## Zr4CoCu3 [Pmm2]
DFT (r2SCAN) results
volume: 17 Å³ per atom

## Zr3Te2 [I4/mmm]
DFT (r2SCAN) results
formation energy: -0.8 eV per atom

## Ti8C3N [R-3m], (01-12) surface, slab: large
RPBE results
adsorption energy of Cl by RPBE: -2.464 eV

## CrAu4 [I4/m]
DFT (r2SCAN) results
volume: 17 Å³ per atom

## trirutile Ta2NiO6
r2SCAN+U results
volume: 11 Å³ per atom
measured: volume 11.33 Å³/atom (diffraction)

## Y3Rh [Pnma]
DFT (r2SCAN) results
elongation of the equilibrium shape: 1.05
flatness of the equilibrium shape: 1.07
share of the equilibrium shape on its main form of face: 20 %
mean surface energy of the equilibrium shape: 1.11 J/m²
formation energy of a 5 nm particle: -0.288 eV per atom
sphericity of the equilibrium shape: 0.97

## SrNi4Sn2 [I4/mcm], (100) surface
RPBE results
adsorption energy of O by RPBE: 0.00 eV
adsorption energy of OH by RPBE: -0.68 eV
adsorption energy of O less that of OH by RPBE: 0.68 eV

## RuInO4 [I41md]
DFT (r2SCAN) results
volume: 12 Å³ per atom

## Co6Ge2Si [Amm2]
DFT (r2SCAN) results
calculated band gap: 0.0 eV

## TiCu2Se3 [C2/m]
DD-r2SCANH with spin-orbit coupling results
calculated band gap: 0.6 eV

## Si2Se [Cmcm]
r2SCAN+D4 results
exfoliation energy: 15.11 meV/Å²

## Li3LaPd2 [P6/mmm], (10-12) surface
DFT (r2SCAN) results
work function: 3.0 eV

## RhZn15O16 [Cm]
r2SCANh results
calculated band gap: 1.4 eV

## In4CdAs4Se [R3m]
hybrid DFT (HSE06) results
net magnetic moment: 0.0 μB per atom

## SrHf4N5 [I4/m]
DFT (r2SCAN) results
volume: 13 Å³ per atom

## SnMgSb2 [I-42d], (110) slab
r2SCAN+rVV10 results
surface energy: 0.6 J/m²

## Sc6AsSe3 [P21/m], neutral Se vacancy
DFT (r2SCAN) results
change of the net moment by a vacancy: 1.59 μB

## KZrS2 [R-3m]
DFT (r2SCAN) results
formation energy: -1.8 eV per atom

## ZrTe3 [P21/m]
r2SCAN+rVV10 results
net magnetic moment: 0.0 μB per atom

## Gd2Ba2O5 [P4mm], (101) slab
DFT (r2SCAN) results
surface energy: 0.7 J/m²

## NaZnSb [P63/mmc]
hybrid DFT (HSE06) results
calculated band gap: 1.5 eV

## Mn3GeC [Pm-3m]
DFT (r2SCAN) results
largest atomic moment: 3.01 μB
magnetisation: 0.00 T
size of the spin polarisation at Fermi level: 0.00 %
lead of parallel spins over the best other order: -55 meV per magnetic atom

## KCa7V8O16 [C2]
hybrid DFT (HSE06) results
formation energy: -2.6 eV per atom

## W3Sn4FeCu24S32 [I-42m]
DFT (r2SCAN) results
net magnetic moment: 0.0 μB per atom